Simulation summary

## L10 PdZn
PBEsol results
formation enthalpy: -0.6 eV/atom

## CaMgNH (space group I41md)
LDA results
formation enthalpy: -0.8 eV/atom

## HfSe2Te2W (space group P-6m2, hexagonal)
LDA results
remark: doubtful: it includes the strain energy of another functional's geometry
formation enthalpy: -0.5 eV/atom

## GaIn2P3 (space group Imm2, orthorhombic)
PBE results
remark: doubtful: it includes the strain energy of another functional's geometry
formation enthalpy: -0.3 eV/atom

## AsAuLi2Se4 (space group P-42m, tetragonal)
PBE results
remark: doubtful: it includes the strain energy of another functional's geometry
formation enthalpy: -0.4 eV/atom

## Ga4Ru3 (space group C2/m, monoclinic)
r2SCAN results
remark: doubtful: it includes the strain energy of another functional's geometry
formation enthalpy: -0.1 eV/atom

## C3Nb3SiTa (space group P3m1, trigonal)
PBE results
formation enthalpy: -0.6 eV/atom

## Cs2AgCuO2 (space group C2/m)
PBE results
formation enthalpy: -1.0 eV/atom

## TaNb3N4 (space group Pm)
LDA results
remark: doubtful: it includes the strain energy of another functional's geometry
formation enthalpy: -1.1 eV/atom

## Ge3Si3N8 (space group R3)
PET-MAD-S 1.6 (machine-learned potential) results
formation enthalpy: -0.7 eV/atom

## Ba5O15Ti4V (space group Cmmm, orthorhombic)
PBE+U results
formation enthalpy: -3.4 eV/atom

## ordered MgS0.8Se0.2 (space group R3m, rhombohedral)
LDA results
formation enthalpy: -1.5 eV/atom

## AlInAs2 (space group P4/mmm)
PBE results
formation enthalpy: 0.1 eV/atom

## Co2NbRu (space group P4/mmm, tetragonal)
PET-OMat-S (machine-learned potential) results
formation enthalpy: -0.1 eV/atom

## Pd6Ge2Si (space group P-6)
PBEsol results
remark: doubtful: it includes the strain energy of another functional's geometry
formation enthalpy: -0.6 eV/atom

## HgSeTeZn (space group R3m, rhombohedral)
PBEsol results
formation enthalpy: -0.3 eV/atom

## tetragonal LLTO (LaLiO6Ti2)
PBE results
formation enthalpy: -3.0 eV/atom

## AlAs3Ga2 (space group Cc, monoclinic)
PBEsol results
formation enthalpy: -0.4 eV/atom

## LaLuO8Ta2 (space group C2, monoclinic)
LDA results
remark: doubtful: it includes the strain energy of another functional's geometry
formation enthalpy: -3.6 eV/atom

## Ge3W5 (space group I4/mcm, tetragonal)
PET-OMAD-S (machine-learned potential) results
formation enthalpy: 0.1 eV/atom

## Pt3Zn7 (space group Im-3m, cubic)
PW91 results
remark: doubtful: it includes the strain energy of another functional's geometry
formation enthalpy: -0.2 eV/atom

## ordered Ga0.8Al0.2As (space group I-4, tetragonal)
PET-OMat-S (machine-learned potential) results
formation enthalpy: -0.4 eV/atom

## Al4TeSe2S (space group P3m1)
PBE+D3(BJ) results
formation enthalpy: -0.6 eV/atom

## CoCu3Fe2Pt2 (space group Pmm2, orthorhombic)
PBE results
remark: doubtful: it includes the strain energy of another functional's geometry
formation enthalpy: 0.0 eV/atom

## anti-rutile dititanium nitride
SCAN results
formation enthalpy: -1.5 eV/atom
lab value: formation enthalpy -397.4 kJ/mol (handbook value quoted as experimental)

## LaSmCr2O6 (space group Pmc21)
PBE+U results
formation enthalpy: -3.2 eV/atom

## C2SiTi (space group Cm, monoclinic)
PBEsol results
formation enthalpy: -0.1 eV/atom

## GeO4Ti (space group P-6m2, hexagonal)
MACE-MPA-0 (machine-learned potential) results
formation enthalpy: -2.5 eV/atom

## Al2AsIn2Sb3 (space group Pmm2, orthorhombic)
vdW-DF-C09 results
remark: doubtful: it includes the strain energy of another functional's geometry
formation enthalpy: -0.1 eV/atom

## ordered Sn0.5Si0.5O2 (space group P-6m2, hexagonal)
LDA results
formation enthalpy: -2.2 eV/atom

## AlGa2InSe6 (space group R3, rhombohedral)
PBEsol results
formation enthalpy: -0.5 eV/atom

## CdI2Mg3N2 (space group Cmm2, orthorhombic)
PET-OMat-S (machine-learned potential) results
formation enthalpy: -0.5 eV/atom